First-principles data

We ran PET-MAD-S 1.6 (machine-learned potential) on Pb5CdSe6 (C2/m, monoclinic) and found that its atomic volume is 28 A^3/atom. When Rh3Cd2Sb (P-3m1) is calculated with DFT (PBEsol), the atomic volume is 16 A^3/atom. We ran PET-OMAD-S+D3(BJ) (machine-learned potential) on Ca4Si2Se7S (Pm, monoclinic) and found that its atomic volume is 23 A^3/atom. When PtGeS2Se (C2/m, monoclinic) is calculated with rVV10, the atomic volume is 23 A^3/atom. We ran optB88-vdW on ScAuO2 (P63/mmc, hexagonal) and found that its atomic volume is 14 A^3/atom. When TiTaGaC (P-3m1, trigonal) (under biaxial strain of -3% in the (0001) plane) is calculated with r²SCAN+SOC, the atomic volume is 13 A^3/atom. We ran vdW-DF-cx on HfIr2Ga (I4/mmm, tetragonal) and found that its atomic volume is 16 A^3/atom. When FeNi3Al4 (P4/mmm, tetragonal) (under biaxial strain of -2.4% in the (100) plane) is calculated with DFT (r2SCAN), the atomic volume is 11 A^3/atom. We ran SevenNet-0 (machine-learned potential) on VNbMoP3 (R3, rhombohedral) and found that its atomic volume is 15 A^3/atom. When Ti2NiPd2 (Cm) is calculated with PET-OMat-S (machine-learned potential), the atomic volume is 15 A^3/atom. When D019 Fe3Sn (under biaxial strain of +1.2% in the (0001) plane) is calculated with DFT (r2SCAN), the atomic volume is 14 A^3/atom. Measurements on unstrained Fe3Sn (P63/mmc) find a volume of 13.98 Å³/atom (diffraction). When Mg4ZnO5 (R-3m) is calculated with AM05, the atomic volume is 10 A^3/atom.